First-principles data

## NbV$_2$ (Fd$\bar{3}$m, no. 227), neutral niobium vacancy (Vac$_\text{Nb}$), 24-atom supercell
HISS+SOC results
remark: doubtful: the average over energy may be far from the value at the Fermi level itself, and can even change the other way
DOS within ~0.4 eV of E$_F$: 0.775 states/eV per atom

## H$_6$Cd$_2$SeSBr$_6$ (P1, no. 1)
GW (G0W0@r2SCAN) results
calculated energy band gap: 4.57 eV

## Sr$_2$CaMg$_3$(110) slab (P4/mmm, no. 123), slab thickness = 8.6 Å
r2SCAN results
DOS within ~0.2 eV of E$_F$: 0.944 states/eV per atom

## Zr8C3N4 (C2/m), neutral C vacancy (site 1 of 2), 30-atom cell
HSE06 results
DOS within ~0.4 eV of E$_F$: 0.244 states/eV per atom

## TiNbW2N4 (Amm2), F substituting for N (next to 2 Nb, 1 Ti and 3 W), 1 in 12
OFR2 results
remark: doubtful: it includes the strain energy of another functional's geometry
ΔE$_{sub}$: 2.32 eV

## Co$_3$PdNi (R3m, no. 160)
PBEsol results
bulk modulus B$_0$: 225 GPa

## YRu6P4 (P-6m2), neutral P-on-Ru antisite (11-fold site), 33-atom cell, from the pure elements
LAK results
remark: doubtful: it includes the strain energy of another functional's geometry
formation energy E$_f$: 1.98 eV

## GdPtP(11$\bar{2}$0) slab (P$\bar{6}$m2, no. 187), slab thickness = 4.1 Å
PBEsol results
DOS within ~0.2 eV of E$_F$: 0.594 states/eV per atom
spin polarisation near the Fermi level: -4.06 %
max. atomic spin moment m$_s$: 6.920 μB

## B$_5$P$_2$AsBi$_2$ (P1, no. 1)
HSE06 results
bulk modulus B$_0$: 130 GPa

## Ta$_2$W$_3$TiC$_6$ (P4mm, no. 99), carbon-site silicon (Si$_\text{C}$) (next to 4 Ta and 2 W), 1/24 substitution
PET-MAD-S 1.6 (machine-learned potential) results
ΔE$_{sub}$: 3.86 eV

## SrPdSb(11$\bar{2}$0) slab (P$\bar{6}$m2, no. 187), slab thickness = 4.5 Å
PBEsol results
workfunction: 4.05 eV

## SrMnNiAs$_2$(100) slab (I$\bar{4}$m2, no. 119), slab thickness = 8.0 Å
LDA results
workfunction: 4.07 eV

## VB$_2$F$_8$ (C2/m, no. 12), fluorine-site oxygen (O$_\text{F}$) (site 3 of 3), 12.5% O doping
HSE12s results
calculated energy gap between occupied and unoccupied states: 4.862 eV
total magnetization of the cell: 2 μB
max. atomic spin moment m$_s$: 1.604 μB

## La$_5$CoAu$_2$(100) slab (Pbam, no. 55), slab thickness = 9.0 Å
r2SCAN results
⟨d$_{NN}$⟩: 2.877 Å
distance between the top and bottom atomic planes of the slab: 7.193 Å
shortest interatomic distance: 2.659 Å

## Hf4ZrRh (P4/mmm), Y substituting for Hf (12-fold site), 12.5% Y
SOGGA results
DOS within ~0.4 eV of E$_F$: 1.156 states/eV per atom

## Ba2PdAu6Si (R-3m), neutral Pd-on-Au antisite, 30-atom cell, from the pure elements
PET-OMAD-S (machine-learned potential) results
formation energy E$_f$: -0.14 eV

## wurtzite gallium(III) phosphide
HSE06 results
calculated energy band gap: 2.17 eV
measured: GaP (wurtzite, P63mc): band gap 2.13 eV (nanostructure, 4 K)

## KAuCdS$_2$(010) slab (P2/c, no. 13), slab thickness = 21.4 Å
r2SCAN+rVV10 results
ionization energy: 5.07 eV

## Cd5ZnS3Te3 (Cm), neutral S-on-Te antisite (site 3 of 3), 36-atom cell, from the pure elements
SCAN+rVV10 results
remark: doubtful: it includes the strain energy of another functional's geometry
formation energy E$_f$: -0.51 eV

## ScFeC$_2$(100) slab (P4/nmm, no. 129), slab thickness = 8.3 Å
HSE06 results
remark: doubtful: the k-mesh, or the interpolation on it, may be too coarse
workfunction: 3.46 eV

## Cd$_3$Hg$_4$ZnTe$_8$ (Pm, no. 6), neutral cadmium vacancy (V$_\text{Cd}$) (site 2 of 3), 32 atoms per supercell, pure elements as reference
r2SCAN+SOC results
remark: doubtful: it includes the strain energy of another functional's geometry
formation energy E$_f$: 2.25 eV

## Rb2HgO2 (I4/mmm), N substituting for O, 1 in 18
vdW-DF-C09 results
total magnetization of the cell: 1 μB
max. atomic spin moment m$_s$: 0.834 μB

## tetragonal strontium hafnate (I4/mcm, no. 140), strontium-site silver (Ag$_\text{Sr}$), 1/6 substitution
PET-OMat-S (machine-learned potential) results
ΔE$_{sub}$: 6.99 eV

## Co3PdNi2 (P4/mmm)
HSE06 results
remark: doubtful: it includes the strain energy of another functional's geometry
formation enthalpy: -0.11 eV atom⁻¹

## KAuC$_2$ (P4/mmm, no. 123), gold-site silver (Ag$_\text{Au}$), 1/8 substitution
AM05 results
remark: doubtful: it includes the strain energy of another functional's geometry
ΔE$_{sub}$: 0.72 eV

## A15 Cr$_3$Ge, germanium-site gallium (Ga$_\text{Ge}$), 12.5% Ga doping
r2SCAN results
lattice constant a: 4.547 Å
mean dopant-site bond length (CN = 12): 2.544 Å
relative change in volume per atom: 0.056 %

## HfV2O7 (Pa-3), Bi substituting for V, 1 in 8
HSEsol results
calculated largest E$_g$ near the Fermi energy: 3.608 eV
calculated energy gap between occupied and unoccupied states: 3.608 eV

## Y3GeC (Cmcm), (100) surface, 5.5 Å film
r2SCAN+SOC results
remark: doubtful: the cells may differ in a second way, such as a distortion that only some of them made, so their differences needn't come from the stated change
surface energy σ: 1.37 J/m2

## SrMg$_4$La (F$\bar{4}$3m, no. 216), magnesium-site manganese (Mn$_\text{Mg}$), 1/16 substitution
HSEsol results
DOS within ~0.4 eV of E$_F$: 0.656 states/eV per atom
spin polarisation near the Fermi level: -3.37 %
total magnetization of the cell: 4.803 μB
max. atomic spin moment m$_s$: 4.791 μB

## vanadium dioxide(R), (101) slab, slab thickness = 4.8 Å
HSE06 results
remark: doubtful: the cells may be in different spin or electronic states, so their differences needn't come from the stated change
calculated energy band gap: 1.46 eV
measured: bulk VO2 (phase not stated): band gap 0.61 eV (semiconducting phase, from analysis of transport data, electrical measurements)

## Ga$_3$P$_2$As(010) slab (Cc, no. 9), slab thickness = 11.7 Å
r2SCAN+D4 results
CBM depth below vacuum: 4.09 eV

## Ti$_5$Rh (P4/mmm, no. 123), titanium-site tungsten (W$_\text{Ti}$) (next to 1 Rh and 12 Ti), 1/20 substitution
LDA results
remark: doubtful: it includes the strain energy of another functional's geometry
ΔE$_{sub}$: 0.03 eV